First-principles data

| Crystal | Symmetry | System | Functional | Remark | Result | experiment |
|---|---|---|---|---|---|---|
| titanium dioxide(B) | - | (001) surface plane, slab: large | the study of adsorption in HSE06+D4 (starting from r2SCAN's structures) | - | E$_{ads}$ of OH (HSE06+D4) 2.30 eV | - |
| Rb3La2AuS4 | R-3m | neutral S vacancy, S-rich | r2SCAN meta-GGA | - | E$_{form}$ 5.20 eV | - |
| YNiSn$_{3}$(111) surface | Cmmm | spin-unpolarized | r2SCAN meta-GGA | - | surface energy per unit area 0.88 J/m2 | - |
| Ni$_{12}$Si(321) surface | Im$\bar{3}$ | - | r2SCAN meta-GGA | - | E$_{vac}$ − E$_{F}$ 4.62 eV | - |
| Pt$_{7}$Sn$_{3}$(001) surface | C2/m | - | r2SCAN meta-GGA | - | surface energy per unit area 1.07 J/m2 | - |
| K$_{2}$ThRu$_{4}$Si$_{2}$P$_{2}$ | I4/mmm | - | r2SCAN+rVV10 | - | calculated electronic band gap 0.00 eV | - |
| CsLa3Eu2 | P-3m1 | (0001) surface | r2SCAN+rVV10 | - | E$_{vac}$ − E$_{F}$ 2.19 eV | - |
| Ca3Zn2Ge3 | Cmcm | - | r2SCAN meta-GGA | - | net magnetic moment μ 0.00 μB/atom | - |
| Sr$_{11}$Pb$_{4}$Ti$_{10}$O$_{35}$ | P1 | - | HSE06 hybrid DFT | - | bandgap calculated with spin–orbit coupling (SOC) 2.85 eV | - |
| Sr$_{2}$HfSiO$_{6}$ | Fm$\bar{3}$m | Ag in an interstitial position ($\mathrm{Ag_{i}}$) | the study of a defect (r2SCAN, against HSE06's band edges) | - | defect formation energy at mid-gap under the most favorable growth conditions 7.67 eV; E$_{f}$(Ag_i) at E$_{F}$ = E$_{VBM}$ + E$_{g}$/2 with μ_Ag at its elemental value 7.67 eV | - |
| CuNb$_{2}$O$_{6}$ (copper niobate) | P2$_{1}$/c | (110) surface plane | r2SCAN+U+rVV10 | - | surface energy per unit area 0.90 J/m2 | - |
| Cu3FeS4 | I-42m | - | r2SCAN+rVV10 | - | crystal density 4.47 g cm⁻³; energy relative to competing phases 6 meV per atom; E$_{coh}$ per atom 4.11 eV per atom; electronic density of states at the Fermi level N(E$_{F}$) 0.46 per eV per atom | Cu3FeS4 (idaite): density 4.2 g/cm³ (specific gravity) |
| RbBa3BiZn2Ge3O14 | P21 | - | r2SCAN meta-GGA | - | volume 17.1 Å3/atom | - |
| CsNbWO5F2 | P21 | - | HSE06 hybrid DFT | - | calculated min. direct gap 3.58 eV | - |
| Re$_{4}$TcC$_{3}$ | P$\bar{6}$m2 | - | DFT (PBEsol) | - | crystal density 16.66 g cm⁻³; energy relative to competing phases 20 meV per atom; electronic density of states at the Fermi level N(E$_{F}$) 0.27 per eV per atom | - |
| Ta$_{12}$Re$_{4}$CuS$_{4}$(001) surface | P$\bar{4}$2m | - | r2SCAN meta-GGA | - | surface energy per unit area 0.31 J/m2 | - |
| Mo3Zn | Pm-3n | (221) surface | r2SCAN meta-GGA | - | surface energy per unit area 2.88 J/m2 | - |
| K2NiF4-type barium orthoplumbate | - | start: r²SCAN | GW (G₀W₀@r2SCAN) | - | calculated electronic band gap 2.68 eV | band gap 1.7 eV (tetragonal, powder) |
| YNi4Ge | Cmmm | (010) surface | RPBE | on the YGe side of (010), next to Ge, Ni and Y | DFT-RPBE N$_{2}$ dissociation barrier starting from the gas-phase molecule 1.75 eV; dissociation barrier of adsorbed N$_{2}$ (RPBE) 1.94 eV; N$_{2}$ dissociation TS energy (RPBE) 1.75 eV; RPBE energy of N$_{2}$ fragments coadsorbed on neighboring sites 0.47 eV | - |
| Bi$_{6}$MoO$_{9}$Cl$_{6}$(001) surface | C2/m | - | band alignment in G0W0 (on r2SCAN's bands) | - | ionization energy (G0W0) 9.44 eV; G0W0 electron affinity of the most stable surface 5.54 eV | - |
| GaAl(BO3)2 | R-3 | - | r2SCAN+rVV10 | - | crystal density 4.35 g cm⁻³; energy relative to competing phases -2 meV per atom; E$_{coh}$ per atom 6.36 eV per atom | - |
| RaBe2As2 | I4/mmm | elements: metals | r2SCAN meta-GGA | another defect is cheaper | formation energy E$_{f}$ of the most favorable swap defect between two different elements 4.99 eV | - |
| V$_{2}$GaAl$_{20}$ | Fd$\bar{3}$m | compare: mixture | DFT-LDA | - | V$_{0}$ (LDA) 15.80 Å3/atom; LDA formation energy -0.092 eV per atom | - |
| cubic antiperovskite Ba3SbN | Pm-3m | - | r2SCAN meta-GGA | - | net magnetic moment μ 0.00 μB/atom | - |
| Ba$_{2}$BiInS$_{5}$ | Cmc2$_{1}$ | - | r2SCAN+rVV10 | - | net magnetic moment μ 0.00 μB/atom | - |
| Ta$_{6}$Au$_{3}$N$_{2}$ | C2/m | - | r2SCAN meta-GGA | - | E$_{form}$ -0.55 eV per atom | - |
| Ti$_{6}$InGa(100) surface | Pm$\bar{3}$ | - | DFT (PBEsol) | - | surface energy per unit area 2.01 J/m2 | - |
| TiGaSb(001) surface | P4/nmm | - | r2SCAN meta-GGA | - | E$_{vac}$ − E$_{F}$ 4.28 eV | - |
| OsTeSe | P213 | - | r2SCAN meta-GGA | - | E$_{form}$ -0.19 eV per atom | - |
| CuPF$_{6}$ (copper(I) hexafluorophosphate) | R$\bar{3}$ | - | r2SCAN+rVV10 | - | shear modulus 7 GPa; modulus of elasticity in tension 20 GPa | - |
| CaZr2WO8 | I-42m | - | r2SCAN meta-GGA | - | calculated electronic band gap 3.70 eV | - |
| Ac$_{2}$CuGa$_{3}$ | P6/mmm | - | r2SCAN meta-GGA | - | E$_{form}$ -0.58 eV per atom | - |